DFT results

Compound & Symmetry & Method & Result & measured \\
\hline
Cu$_{2}$C$_{3}$N$_{3}$H$_{3}$I$_{2}$ & Cmc2$_{1}$, orthorhombic & r2SCAN & mean atomic volume 16.0 Å^3/atom & volume = 15.79 Å³/atom (150 K, diffraction) \\
Zr$_{3}$Cu$_{4}$Si$_{4}$ & Immm, orthorhombic & r2SCAN & absorption cross section per unit volume of a small sphere in water from 400 to 700 nm 11 μm²/μm³; absorption cross section per unit volume of a small sphere in water from 700 to 1350 nm 5.2 μm²/μm³ & - \\
V4WMn5 & P4/mmm & r2SCAN & logarithmic volume derivative of the magnetic moment 2.29; B 103 GPa & - \\
Y$_{2}$Ru$_{3}$Si$_{5}$ & Ibam, orthorhombic & r2SCAN & ε$_{1}$ at 633 nm 8.6; optical dielectric constant (imaginary part, 633 nm) 15 & - \\